Computed values

tetragonal vanadium antimonate (VSbO4) [I41md] by r2SCAN+U -> volume per atom 11.0 Å3/atom
monoclinic SnP2S7 [P2/c] by r2SCAN+rVV10 -> volume per atom 26.9 Å3/atom
orthorhombic NbNi2As3 [Pnma] by r2SCAN+rVV10 -> volume per atom 15.1 Å3/atom
monoclinic CuNbO4 [P21/c] by r²SCAN -> volume per atom 12.8 Å3/atom
tetragonal FeCo [P4/mmm] by OFR2 -> volume per atom 11.0 Å3/atom; vs observed: FeCo (Pm-3m): volume 11.66 Å³/atom (diffraction)
monoclinic MoMnCo2B2 [P21/m] by r²SCAN -> volume per atom 9.8 Å3/atom
Al3Sn2F17 [Cm] by r²SCAN -> volume per atom 13.2 Å3/atom
monoclinic V2SiO6 [P21/c] by r2SCAN+U -> volume per atom 11.9 Å3/atom
orthorhombic WNiRu [Pmn21] by r²SCAN -> volume per atom 13.3 Å3/atom
ScZr4Ti3Fe16 [P3m1] by r²SCAN -> volume per atom 14.3 Å3/atom
tetragonal ZnGa(CN2)N [P-421m] by r2SCAN+rVV10 -> volume per atom 12.2 Å3/atom
orthorhombic silicon(II) oxide (SiO) [Pnma] by r2SCAN+rVV10 -> volume per atom 15.6 Å3/atom